Computed values

orthorhombic Cu2GeS3 (Cmc2_1, #36) by r²SCAN -> Cu-site Vzz 2.95 ×10²¹ V/m², Cu-site field-gradient asymmetry parameter 0.13, magnitude of the Cu quadrupole coupling constant 15.7 MHz, highest NQR transition frequency for Cu 7.86 MHz, Ge-site Vzz -8.05 ×10²¹ V/m², Ge-site field-gradient asymmetry parameter 0.72
Zr3RhPt2ZnIn2 (Amm2) by r²SCAN -> In-site Vzz 5.83 ×10²¹ V/m², In-site field-gradient asymmetry parameter 0.66, magnitude of the In quadrupole coupling constant 109 MHz, highest NQR transition frequency for In 17.5 MHz
monoclinic HfRbCsSe3 (C2/c, #15) by r2SCAN+rVV10 -> Cs-site Vzz -5.62 ×10²¹ V/m², Cs-site field-gradient asymmetry parameter 0.29, magnitude of the Cs quadrupole coupling constant 0.466 MHz, highest NQR transition frequency for Cs 0.099 MHz, Rb-site Vzz -3.40 ×10²¹ V/m², Rb-site field-gradient asymmetry parameter 0.94
orthorhombic AlMnVB2 (Amm2, #38) by r²SCAN -> V-site Vzz 2.40 ×10²¹ V/m², V-site field-gradient asymmetry parameter 0.34, magnitude of the V quadrupole coupling constant 3.02 MHz, highest NQR transition frequency for V 0.640 MHz, Mn-site Vzz 0.42 ×10²¹ V/m², Mn-site field-gradient asymmetry parameter 0.29
orthorhombic AlCm3S6 (Cmc2_1, #36) by r²SCAN -> Al-site Vzz -0.79 ×10²¹ V/m², Al-site field-gradient asymmetry parameter 0.81, magnitude of the Al quadrupole coupling constant 2.81 MHz, highest NQR transition frequency for Al 0.767 MHz
tetragonal Pt12Fe3Mn (P4/mmm, #123) by r²SCAN -> Mn-site Vzz 0.44 ×10²¹ V/m², Mn-site field-gradient asymmetry parameter 0.00, magnitude of the Mn quadrupole coupling constant 3.49 MHz, highest NQR transition frequency for Mn 1.05 MHz
AlB2-type VB2 by r²SCAN -> V-site Vzz 1.52 ×10²¹ V/m², V-site field-gradient asymmetry parameter 0.00, magnitude of the V quadrupole coupling constant 1.91 MHz, highest NQR transition frequency for V 0.410 MHz, B-site Vzz 0.29 ×10²¹ V/m², B-site field-gradient asymmetry parameter 0.00 [expt.: quadrupole coupling 2.18 MHz (for V, give or take 0.17, for ⁵¹V, by nuclear magnetic resonance)]
rhombohedral Cu4LaP2 (R-3m, #166) by r²SCAN -> La-site Vzz -2.52 ×10²¹ V/m², La-site field-gradient asymmetry parameter 0.00, magnitude of the La quadrupole coupling constant 12.6 MHz, highest NQR transition frequency for La 2.69 MHz, P-site Vzz 0.08 ×10²¹ V/m², P-site field-gradient asymmetry parameter 0.00
CrTaO4 (P2/c) by r2SCAN+U -> Cr-site Vzz -0.31 ×10²¹ V/m², Cr-site field-gradient asymmetry parameter 0.26, magnitude of the Cr quadrupole coupling constant 1.12 MHz, highest NQR transition frequency for Cr 0.566 MHz, Ta-site Vzz 16.5 ×10²¹ V/m², Ta-site field-gradient asymmetry parameter 0.30
tetragonal Cu6CaAs2 (P4/mmm, #123) by r²SCAN -> Ca-site Vzz 0.15 ×10²¹ V/m², Ca-site field-gradient asymmetry parameter 0.00, magnitude of the Ca quadrupole coupling constant 0.143 MHz, highest NQR transition frequency for Ca 0.031 MHz, As-site Vzz 15.2 ×10²¹ V/m², As-site field-gradient asymmetry parameter 0.00
TiRhIr2Al4 (R-3m) by r²SCAN -> Ti-site Vzz -0.67 ×10²¹ V/m², Ti-site field-gradient asymmetry parameter 0.67, magnitude of the Ti quadrupole coupling constant 4.01 MHz, highest NQR transition frequency for Ti 0.818 MHz, Rh-site Vzz 4.02 ×10²¹ V/m², Rh-site field-gradient asymmetry parameter 0.22
spinel CdIn2Se4 (Fd-3m) by r2SCAN+rVV10 -> Cd-site Vzz 0.00 ×10²¹ V/m², In-site Vzz -1.31 ×10²¹ V/m², In-site field-gradient asymmetry parameter 0.00, magnitude of the In quadrupole coupling constant 24.4 MHz, highest NQR transition frequency for In 4.06 MHz, Se-site Vzz 4.82 ×10²¹ V/m²
La6CoRh2Ir (R3) by r²SCAN -> Co-site Vzz -1.93 ×10²¹ V/m², Co-site field-gradient asymmetry parameter 0.00, magnitude of the Co quadrupole coupling constant 19.6 MHz, highest NQR transition frequency for Co 4.20 MHz
cubic Ga5ZnO8 (F-43m, #216) by r²SCAN -> Zn-site Vzz 0.00 ×10²¹ V/m²
hexagonal V3Pb5O12Cl (P6_3/m, #176) by r²SCAN -> V-site Vzz -2.47 ×10²¹ V/m², V-site field-gradient asymmetry parameter 0.02, magnitude of the V quadrupole coupling constant 3.10 MHz, highest NQR transition frequency for V 0.665 MHz, Cl-site Vzz 0.106 ×10²¹ V/m², Cl-site field-gradient asymmetry parameter 0.00
orthorhombic GaScZnO4 (Imma, #74) by r²SCAN -> Zn-site Vzz -0.51 ×10²¹ V/m², Zn-site field-gradient asymmetry parameter 0.03, magnitude of the Zn quadrupole coupling constant 1.50 MHz, highest NQR transition frequency for Zn 0.450 MHz, Sc-site Vzz -2.28 ×10²¹ V/m², Sc-site field-gradient asymmetry parameter 0.88
orthorhombic InZnBiS4 (Imma, #74) by r²SCAN -> Bi-site Vzz -3.48 ×10²¹ V/m², Bi-site field-gradient asymmetry parameter 0.07, magnitude of the Bi quadrupole coupling constant 35.5 MHz, highest NQR transition frequency for Bi 5.92 MHz, Zn-site Vzz 0.27 ×10²¹ V/m², Zn-site field-gradient asymmetry parameter 0.86
rhombohedral BiRh4Sc3 (R-3m, #166) by r²SCAN -> Bi-site Vzz -6.60 ×10²¹ V/m², Bi-site field-gradient asymmetry parameter 0.00, magnitude of the Bi quadrupole coupling constant 67.4 MHz, highest NQR transition frequency for Bi 11.2 MHz
fluoborite (Mg3BO3F3) by r²SCAN -> Mg-site Vzz 0.82 ×10²¹ V/m², Mg-site field-gradient asymmetry parameter 0.35, magnitude of the Mg quadrupole coupling constant 3.93 MHz, highest NQR transition frequency for Mg 1.15 MHz, B-site Vzz 2.84 ×10²¹ V/m², B-site field-gradient asymmetry parameter 0.00
orthorhombic Ni2SrSi2 (Cmcm, #63) by r²SCAN -> Sr-site Vzz -6.18 ×10²¹ V/m², Sr-site field-gradient asymmetry parameter 0.79, magnitude of the Sr quadrupole coupling constant 45.6 MHz, highest NQR transition frequency for Sr 7.20 MHz, Ni-site Vzz 2.78 ×10²¹ V/m², Ni-site field-gradient asymmetry parameter 0.12
monoclinic RhCo2Se6 (C2/m, #12) by r²SCAN -> Co-site Vzz 1.99 ×10²¹ V/m², Co-site field-gradient asymmetry parameter 0.79, magnitude of the Co quadrupole coupling constant 20.2 MHz, highest NQR transition frequency for Co 4.05 MHz, Rh-site Vzz 3.83 ×10²¹ V/m², Rh-site field-gradient asymmetry parameter 0.02
cubic Al12PdY4 (Im-3m, #229) by r²SCAN -> Y-site Vzz 4.25 ×10²¹ V/m², Y-site field-gradient asymmetry parameter 0.00, Pd-site Vzz 0.00 ×10²¹ V/m²
rhombohedral MoV3Hf2 (R-3m, #166) by r²SCAN -> Hf-site Vzz 8.81 ×10²¹ V/m², Hf-site field-gradient asymmetry parameter 0.05, magnitude of the Hf quadrupole coupling constant 718 MHz, highest NQR transition frequency for Hf 154 MHz, V-site Vzz 2.29 ×10²¹ V/m², V-site field-gradient asymmetry parameter 0.16
rhombohedral NpNa2I6 (R-3, #148) by r2SCAN+rVV10 -> Na-site Vzz 0.042 ×10²¹ V/m², Na-site field-gradient asymmetry parameter 0.00, magnitude of the Na quadrupole coupling constant 0.107 MHz, highest NQR transition frequency for Na 0.053 MHz, I-site Vzz 13.4 ×10²¹ V/m², I-site field-gradient asymmetry parameter 0.06
SrMgSn (P63mc) by r²SCAN -> Sr-site Vzz 0.29 ×10²¹ V/m², Sr-site field-gradient asymmetry parameter 0.00, magnitude of the Sr quadrupole coupling constant 2.11 MHz, highest NQR transition frequency for Sr 0.351 MHz, Mg-site Vzz 1.85 ×10²¹ V/m², Mg-site field-gradient asymmetry parameter 0.00
monoclinic InCs5Cl6 (C2/m, #12) by r2SCAN+rVV10 -> In-site Vzz 0.196 ×10²¹ V/m², In-site field-gradient asymmetry parameter 0.52, magnitude of the In quadrupole coupling constant 3.65 MHz, highest NQR transition frequency for In 0.595 MHz
Li3NbO4 (I-43m) by r²SCAN -> Li-site Vzz 0.04 ×10²¹ V/m², Li-site field-gradient asymmetry parameter 0.87, magnitude of the Li quadrupole coupling constant 0.039 MHz, highest NQR transition frequency for Li 0.022 MHz, Nb-site Vzz 2.10 ×10²¹ V/m², Nb-site field-gradient asymmetry parameter 0.00
monoclinic Zn4CaGe2 (P2/m, #10) by r²SCAN -> Ca-site Vzz 0.91 ×10²¹ V/m², Ca-site field-gradient asymmetry parameter 0.06, magnitude of the Ca quadrupole coupling constant 0.895 MHz, highest NQR transition frequency for Ca 0.192 MHz, Ge-site Vzz 9.66 ×10²¹ V/m², Ge-site field-gradient asymmetry parameter 0.07
HfPdAl (P-62c) by r²SCAN -> Hf-site Vzz 11.7 ×10²¹ V/m², Hf-site field-gradient asymmetry parameter 0.49, magnitude of the Hf quadrupole coupling constant 952 MHz, highest NQR transition frequency for Hf 199 MHz, Al-site Vzz 1.07 ×10²¹ V/m², Al-site field-gradient asymmetry parameter 0.60
rhombohedral Cr3LiFr2F12 (R-3m, #166) by r2SCAN+U -> Cr-site Vzz -6.92 ×10²¹ V/m², Cr-site field-gradient asymmetry parameter 0.09, magnitude of the Cr quadrupole coupling constant 25.1 MHz, highest NQR transition frequency for Cr 12.6 MHz
Sr7Sn3N2 (Cmmm) by r²SCAN -> N-site Vzz 0.99 ×10²¹ V/m², N-site field-gradient asymmetry parameter 0.29, magnitude of the N quadrupole coupling constant 0.488 MHz, highest NQR transition frequency for N 0.401 MHz
CaY2SnO6 (R-3) by r²SCAN -> Ca-site Vzz 2.56 ×10²¹ V/m², Ca-site field-gradient asymmetry parameter 0.00, magnitude of the Ca quadrupole coupling constant 2.52 MHz, highest NQR transition frequency for Ca 0.541 MHz, Y-site Vzz 13.5 ×10²¹ V/m², Y-site field-gradient asymmetry parameter 0.00